| Compound | Space group | System | Method | Remark | Result | measured |
|---|---|---|---|---|---|---|
| Hf2ZrTiS8 | P2/m | 2D slab, layer number N = 1 | PBE+D3(BJ) | - | m_e* 0.52 m0 | - |
| Ta2NbN3 | Imm2 | - | MACE-MPA-0 (machine-learned potential) | - | compression modulus 350 GPa | - |
| hcp Rh | P63/mmc | - | PET-MAD-S 1.6 (machine-learned potential) | - | mean atomic volume 14 A^3/atom | Rh (Fm-3m): volume 13.75 Å³/atom (diffraction) |
| Nb6AlSiC4 | P-6m2 | Pb-on-Al substitution, site fraction 1/4 | PBE | - | average DOS within approximately ±0.4 eV of the Fermi level 0.425 states/eV per atom | - |
| Sn2GeSeTe2 | P3m1 | (11-20) facet, t_film = 6.5 Å | PBE | - | E_vac − E_CBM 4.2 eV | - |
| GaBAs2 | R3m | Si-on-Ga substitution, site fraction 1/7 | PBEsol | doubtful | lattice parameter c 18.49 Å | - |
| Ga4TeSe3 | - | 2D slab | PBEsol | - | ΔE_mix vs. isostructural 2D GaTe and 2D GaSe 13.96 meV per atom | - |
| OsRu3B8 | Amm2 | neutral antisite B on the Ru sublattice (site 2 of 2), 36-atom supercell, elemental reference states | LDA | - | energy of formation 4.3 eV | - |
| B1 barium selenide | - | neutral Ba vacancy, supercell of 32 atoms, under selenium-rich conditions | PBEsol | - | energy of formation 2.8 eV | - |
| SrTiO3 | Imma | F substituting for O (6-fold site), 16.7% F | r2SCAN | - | calculated widest band gap in the vicinity of the Fermi level 2.692 eV; calculated ε(lowest unoccupied) − ε(highest occupied) 0.000 eV | undoped SrTiO3 (perovskite, Pm-3m): band gap 3.25 eV (indirect) |
| Ga3Al2AsSb4 | Imm2 | (100) surface, 8.6 Å film | PBEsol | - | E_surf 0.6 J/m2 | - |
| HfPtSe2Te2 | - | Ti-on-Hf substitution in a sheet, site fraction 1/6 | PBEsol | doubtful | average DOS within approximately ±0.4 eV of the Fermi level 0.264 states/eV per atom | - |
| HfTiS4 | Pc | (010) facet, t_film = 18.6 Å | r2SCAN | - | E_vac − E_CBM 5.4 eV | - |
| CrTe (chromium monotelluride) | - | (10-10) slab, thickness t ≈ 10 Å | PBE | - | magnetic moment per atom 1.9 μB per atom | - |
| RuIr | P4/mmm | - | PBE | - | average DOS within approximately ±0.4 eV of the Fermi level 0.907 states/eV per atom | - |
| InGaSbP | R3m | - | SevenNet-l3i5 (machine-learned potential) | doubtful: the cell and its end members may not have kept one structure | excess enthalpy over a mechanical mixture of R3m InGaP2 and R3m InGaSb2 -6.282 meV per atom | - |
| Ti | P6/mmm | (10-10) surface, 14.5 Å film | MACE-MPA-0 (machine-learned potential) | - | E_surf 2.3 J/m2 | Ti (phase not stated): mean surface energy 1.7 J/m² (high temperature, printed temperature unit doubtful) |
| Al8C3N4 | R-3m | neutral antisite Al on the C sublattice (6-fold site), 45-atom supercell, elemental reference states | PBE | doubtful: it includes the strain energy of another functional's geometry | energy of formation 5.7 eV | - |
| In3AsSb2 | P-3m1 | (10-10) facet, t_film = 7.1 Å | r2SCAN | - | calculated energy gap 0.0 eV | - |
| CoNiF4 | Cmmm | (010) facet, t_film = 6.7 Å | r2SCAN+rVV10 | - | magnetic moment per atom 0.8 μB per atom | - |
| WSiC2 | P3m1 | neutral antisite Si on the C sublattice (next to 4 Si), 32-atom supercell, elemental reference states | vdW-DF-C09 | doubtful: it includes the strain energy of another functional's geometry | energy of formation 3.4 eV | - |
| AgIn | P-6m2 | (11-20) facet, t_film = 9.5 Å | PBEsol | - | E_surf 0.5 J/m2 | - |
| 2H-tin(IV) sulfide | - | 2D slab, 3L | HSE06 | - | calculated energy gap 2.3 eV | SnS2 (P-3m1): band gap 2.27 eV (monolayer) |
| Ge5Si7 | P3m1 | neutral Ge vacancy (site 1 of 5), supercell of 36 atoms, under germanium-rich conditions | PET-OMat-S (machine-learned potential) | - | energy of formation 3.5 eV | - |
| Sn2GeSi | R3m | (11-20) surface, 4.3 Å film, hydrogen-capped | r2SCAN+D3(BJ) | - | ionization potential (IP) 5.1 eV | - |
| Sc2InGaO6 | R3 | - | GW (G0W0 from PBE) | - | calculated energy gap 4.8 eV | - |
| cubic perovskite rubidium calcium fluoride | - | neutral F vacancy, 40-atom supercell, elemental reference states | PBEsol | - | energy of formation 6.4 eV | - |
| Li3In2CoO6 | C2/m | - | PBEsol | - | arithmetic mean of the Voigt and Reuss shear moduli 55.68 GPa; E_VRH 143.5 GPa; maximum zone-centre phonon frequency ω_max of the modelled cell 535.8 cm-1; excess enthalpy over a mechanical mixture of R-3m LiCoO2 and R-3m LiInO2 38.62 meV per atom; isotropic Poisson ratio (VRH) 0.288; longitudinal wave speed c_L in a polycrystal 5.771 km s⁻¹ | - |
| PtPdGe2 | Pmn21 | - | PBEsol | - | formation energy per atom -0.5 eV/atom | - |
| Al2InGaSe4 | - | neutral Se vacancy (next to 2 Al and 1 Ga) in a sheet, 32-atom cell | HSE06@PBE | - | calculated widest band gap in the vicinity of the Fermi level 1.681 eV; calculated ε(lowest unoccupied) − ε(highest occupied) 1.681 eV | - |
| alpha-MoB2 | P6/mmm | (11-20) surface, 7.6 Å film | PBEsol | - | average DOS within approximately ±0.2 eV of the Fermi level 0.637 states/eV per atom | - |
| In3Al2P2As3 | Cm | - | HSE06@PBE | - | calculated widest band gap in the vicinity of the Fermi level 0.916 eV; calculated ε(lowest unoccupied) − ε(highest occupied) 0.916 eV | - |